Calculated properties

formula; space group; case; functional; remark; result; expt.
AgCuAl; Imm2; pressure: 3 GPa; vdW-DF; -; volume 15.0 Å³ per atom; -
HfSSe; P3m1; +1.5% [0001]/[1-100] shear strain; PBE+D3(BJ); -; lowest optical phonon at the zone centre (negative if imaginary) 107.8 cm⁻¹; -
InAl3N4; P3m1; +2% biaxial strain in the (0001) plane; GGA-PBEsol; -; mean electron mass 0.26 electron masses; -
EuBi3; P4/mmm; -1.5% isotropic strain within the (001) plane; GGA-PBEsol; -; "density of states within about 0.4 eV of the Fermi level 1.146 states/eV per atom; largest spin moment on one atom 6.790 μB"; -
baddeleyite-type NbNO; P21/c; +3% biaxial strain in the (001) plane; r2SCAN+rVV10; doubtful; hole mass (harmonic mean over directions) 1.177 m_e; -
MoFe2B4; Immm; uniaxial [001] strain of +0.75%; LAK; doubtful: the cells may be in different spin or electronic states, so their differences needn't come from the stated change; net moment 0.54 μB per atom; -
AgSnF6; P-1; -; SevenNet-l3i5 (machine-learned potential); -; volume 16.4 Å³ per atom; volume = 14.73 Å³/atom (diffraction)
YSc2InN4; P2/m; +1.2% biaxial strain in the (001) plane; r²SCAN; -; calculated band gap 1.20 eV; -
CaZn2P2; P-3m1; +0.75% biaxial strain in the (11-20) plane; HSE06@PBE; -; calculated band gap 1.53 eV; -
NbWS2Se2; P-6m2; -; GFN1-xTB (tight binding); -; volume 17.4 Å³ per atom; -
Ba3BAsO3; P63/mmc; -; r2SCAN+D3(BJ)-ATM; doubtful; hole mass (harmonic mean over directions) 0.755 m_e; -
Na3AsS4; I-43m; -; r²SCAN; -; "density 2.607 g/cm³; mean distance to the nearest neighbour 2.439 Å; lattice constant a 7.025 Å; mean distance from the As site to its 4 nearest neighbours 2.179 Å"; -
NaCd; Pmmn; -1.2% uniaxial strain along [100]; GGA-PBEsol; -; volume 23.9 Å³ per atom; -
ordered Ta0.5Nb0.5P; Imm2; +3% isotropic strain within the (001) plane; GGA-PBE; -; volume 16.5 Å³ per atom; -
ZrO2; Pca21; ε = +2.4% along [100], all other strain components zero; GLLB-SC; -; calculated band gap 7.01 eV; unstrained ZrO2 (phase not stated): band gap = 5.8 eV
Y4Sb2O; I4/mmm; -; GGA-PBE; doubtful; "mean distance to the nearest neighbour 2.718 Å; lattice constant c 16.93 Å; mean distance from the Y site to its first shell of neighbours 2.959 Å"; -
ordered Ge1.5Si1.5N4; Pm; +1.5% isotropic strain within the (001) plane; LDA; -; mean electron mass 0.42 electron masses; -
ω-Zr; P6/mmm; -; rSCAN; -; density of states within about 0.2 eV of the Fermi level 0.865 states/eV per atom; -
thiospinel CuTi2S4; Fd-3m; -2% biaxial strain in the (001) plane; GFN1-xTB (tight binding); -; "density of states within about 0.4 eV of the Fermi level 1.001 states/eV per atom; energy relative to the unstrained cell 4.448 meV/atom; mean in-plane stress, positive in tension -2.126 GPa"; -
Li2Ag4ZnPb; R-3m; -; GGA-PBE; -; energy of formation -0.16 eV per atom; -
MgFe12Cd12Al4; I-43m; -; GGA-PBE; -; lattice constant a 9.876 Å; -
Mn4TiVO8; P1; -; PBE+U; -; largest spin moment on one atom 4.600 μB; -
MnNBr; P-6m2; -; MACE-MPA-0 (machine-learned potential); "not the ground state; doubtful: it includes the strain energy of another functional's geometry"; energy of formation 0.03 eV per atom; -
PdAu; R-3m; +2.4% isotropic strain within the (0001) plane; GGA-PBEsol; without LO-TO splitting; top optical phonon 204 cm⁻¹; -